DFT results

We ran r²SCAN on SnGeSeTe [R3m] (-1.5% biaxial strain in the (0001) plane) and found that its cell volume per atom is 28.0 A^3/atom.
We ran MS0 on Pt5Pd3 [R-3m] and found that its cell volume per atom is 14.6 A^3/atom.
When NiRu [P4/nmm] is calculated with r²SCAN, the cell volume per atom is 12.1 A^3/atom.
We ran PET-OMat-S (machine-learned potential) on CaC$_{2}$N$_{2}$Se$_{2}$ [C2/c] and found that its cell volume per atom is 19.6 A^3/atom.
When PbGa$_{2}$Ni$_{2}$ [P$\bar{3}$m1] is calculated with PET-OMat-S (machine-learned potential), the cell volume per atom is 16.7 A^3/atom.
When TlAgNa$_{2}$Br$_{6}$ [R3] is calculated with PET-OMat-S (machine-learned potential), the cell volume per atom is 30.9 A^3/atom.
We ran rVV10 on HfWSe2Te2 [P3m1] and found that its cell volume per atom is 26.0 A^3/atom.
We ran BEEF-vdW on Hf$_{2}$GeN$_{4}$ [I$\bar{4}$2d] and found that its cell volume per atom is 13.0 A^3/atom.
We ran GGA-PBEsol on CaY3Pt4Mg2 [C2] and found that its cell volume per atom is 21.1 A^3/atom.
We ran r²SCAN on ZnHfBi [P4/nmm] and found that its cell volume per atom is 22.3 A^3/atom.
We ran r2SCAN+D3(BJ) on GaCl$_{3}$ [P$\bar{1}$] (under 3 GPa pressure) (remark: doubtful) and found that its cell volume per atom is 22.7 A^3/atom. Experimentally, GaCl3 (C2/m) at ambient pressure has a volume of 29.31 Å³/atom (diffraction).
When Ge2Si5C [Amm2] is calculated with LDA, the cell volume per atom is 17.5 A^3/atom.
We ran HSE06+D3(BJ) on Sc$_{2}$LaF$_{3}$At$_{6}$ [Cm] and found that its cell volume per atom is 27.3 A^3/atom.
When Ti$_{2}$ZrHfS$_{8}$ [P3m1] (uniaxial strain ∥ [11$\bar{2}$0]: -2%) is calculated with LDA, the cell volume per atom is 18.8 A^3/atom.
When Mo$_{3}$TaTi$_{2}$ [Cmmm] is calculated with AM05, the cell volume per atom is 15.6 A^3/atom.
When Cs3RbAg2Bi2 [Pm] is calculated with GGA-PBEsol, the cell volume per atom is 41.2 A^3/atom.
When Nb4Se3S5 [Cm] is calculated with BEEF-vdW, the cell volume per atom is 21.9 A^3/atom.
When ruarsite (RuAsS) [P21/c] is calculated with HSE, the cell volume per atom is 15.9 A^3/atom.
We ran PET-OMat-S (machine-learned potential) on Ni$_{2}$CaSiAs [I4mm] and found that its cell volume per atom is 15.9 A^3/atom.
We ran LDA on NbHfCN [P4/mmm] and found that its cell volume per atom is 11.0 A^3/atom.
We ran r2SCAN+D3(BJ) on black P [Cmce] and found that its cell volume per atom is 19.4 A^3/atom. Experimentally, it has a volume of 19.03 Å³/atom (293 K, diffraction).
When BeZn3SeTe3 [Cm] is calculated with PET-OMAD-S (machine-learned potential), the cell volume per atom is 25.1 A^3/atom.
When NiRu$_{2}$ [I4/mmm] is calculated with PET-OMat-S (machine-learned potential), the cell volume per atom is 12.9 A^3/atom.
When Au$_{4}$YMg [F$\bar{4}$3m] is calculated with rVV10, the cell volume per atom is 21.0 A^3/atom.